DFT results

Crystal & Space group & Case & measured & Functional & V/N [Å3/atom] \\
\hline
PZO & Pm-3m, #221 & pressure: 5 GPa & PbZrO3 (Pbam) at ambient pressure: volume = 14.27 Å³/atom (100 K, diffraction) & DFT (PBEsol) & 13.7 \\
Zn2SSe & P3m1 & - & - & DFT (r2SCAN) & 21.1 \\
Y2ScInN4 (yttrium scandium indium nitride) & R3m, #160 & - & - & DFT (PBE) & 13.5 \\
1T-RhTe2 & P-3m1 & - & RhTe2 (Pa-3): volume = 22.27 Å³/atom (diffraction) & PBE+D3(BJ) & 23.2 \\